Computed values

With r2SCAN, we obtain for Ba2ZnO3(11-1) surface (C2/c) a surface energy of 0.73 J/m2.
With r2SCAN, we obtain for PaSc3Ru3(11-23) surface (R3m) a surface energy of 1.61 J/m2.
With r2SCAN, we obtain for the (103) surface of Sr2Pt3CuSi4 (P-4m2) an adsorption energy of whole H2S in r2SCAN of -0.60 eV.
Calculations on ordered HgSn0.5Si0.5P2 (I-4) with r2SCAN yield a shear modulus of 37 GPa and a Young's modulus of 96 GPa.
With r2SCAN+U, we obtain for ZnCo7B16O32 (C2) an energy of formation of -2.28 eV/atom.
With r2SCAN, we obtain for Al5O6(BO3) (Cmc21) an energy of formation of -3.20 eV/atom.
Calculations on PdBi(20-21) surface (P6_3/mmc) with r2SCAN+rVV10 (remark: perhaps lowered by a distortion) yield a surface energy of 0.91 J/m2.
Calculations on Ba2Cu2ThTe5 (C2/m) with r2SCAN+rVV10 yield an energy of formation of -1.32 eV/atom.
Calculations on TmSc(BO3)2 (R-3) with r2SCAN yield a bulk modulus of 169 GPa.
With r2SCAN, we obtain for Gd2Co7-type La2Ni7(0001) surface a surface energy of 1.12 J/m2.
Calculations on K2Cd3GeP4 (Cm) with r2SCAN yield a net moment of 0.00 μB/atom.
Calculations on Cu2CdSiSe4 (Pmn2_1) with r2SCAN (remark: no self-trapped carrier was found) yield a hole self-trapping energy of 0.00 eV.
With HSE06, we obtain for ErInF6 (Fm-3m) (remark: 4f levels left out) a calculated band gap of 8.26 eV.
Calculations on the (211) surface of zinc-blende CdTe (F-43m) with r2SCAN+rVV10 yield a surface energy of 0.50 J/m2.
Calculations on Ta8Ir(411) surface (I4/mmm) with r2SCAN yield a surface energy of 2.88 J/m2.
With r2SCAN, we obtain for B1 ZnO(311) surface a surface energy of 1.18 J/m2.
With r2SCAN+rVV10, we obtain for Sr2Ga7Ge (P4mm) a bulk modulus of 61 GPa.
With HSE06, we obtain for Bi7Ta3O18 (P1) a volume of 14.8 Å³/atom. Experimentally, Bi7Ta3O18 (P1) has a volume of 14.47 Å³/atom (293 K, diffraction).
Calculations on HfTi2Ge(001) surface (Cmcm) with r2SCAN+rVV10 yield a work function of 3.93 eV.
Calculations on a neutral Si-site vacancy (V(Si)) in chalcopyrite ZnSiAs2 with r2SCAN yield a change of the net moment by a vacancy of 0.00 μB.
Calculations on Sc4PS2 (Cmcm) with r2SCAN+rVV10, harmonic yield a lowest optical phonon at Γ (negative if imaginary) by r2SCAN of -104 cm⁻¹, a highest phonon at Γ without the LO shift by r2SCAN of 406 cm⁻¹, a lowest phonon among the waves that double the cell (negative if imaginary) by r2SCAN of -109 cm⁻¹, a most imaginary phonon (negative, or 0 if there is none) by r2SCAN of -109 cm⁻¹ and a top of the phonon spectrum by r2SCAN of 408 cm⁻¹.
With r2SCAN, we obtain for HfZn2Al(211) surface (P4/mmm) a work function of 3.98 eV.
Calculations on ordered SrCd0.5Zn0.5S2 (I-42m) with r2SCAN, averaged at 300 K, over all directions yield a mean hole mass of 1.86 mₑ.
Calculations on B1 YSb with r2SCAN+rVV10 yield a shear modulus of 41 GPa and a Young's modulus of 102 GPa.
Calculations on chalcopyrite CuInSe2(110) surface (I-42d) with HSE06, as a correction to r2SCAN+rVV10 yield an ionisation energy by HSE06 at the most stable face of 5.58 eV and an electron affinity by HSE06 of 4.65 eV. Measurements on CuInSe2 (I-42d) find an electron affinity of 4.58 eV. Measurements on CuInSe2 (I-42d) find an ionisation energy of 5.65 eV (single crystal, (011) face, photoelectron spectroscopy).
With r2SCAN, we obtain for ThOs2Ge2 (I4/mmm) an energy of formation of -0.49 eV/atom.
Calculations on Zr4BN3 (R-3m) with r2SCAN yield a bulk modulus of 231 GPa.
Calculations on Ta2CrB6 (P6/mmm) with r2SCAN+rVV10 yield a density of 10.15 g/cm³, an energy above competing phases of 31 meV/atom, a cohesive energy of 7.09 eV/atom and a states at Fermi level of 0.20 per eV per atom.
With r2SCAN, we obtain for BaB6(111) surface (Pm-3m) a work function of 3.83 eV. As measured, BaB6 (Pm-3m) has a work function of 3.45 eV (Richardson constant 16 A/cm2K2).
Calculations on K3MnV2O8 (C2/m) with r2SCAN+U yield a volume of 14.7 Å³/atom.
With LDA, we obtain for PdAl (P213) a shear modulus of 77 GPa and a Young's modulus of 203 GPa.
Calculations on Ra2VO4 (I4/mmm) with r2SCAN+U yield a bulk modulus of 85 GPa.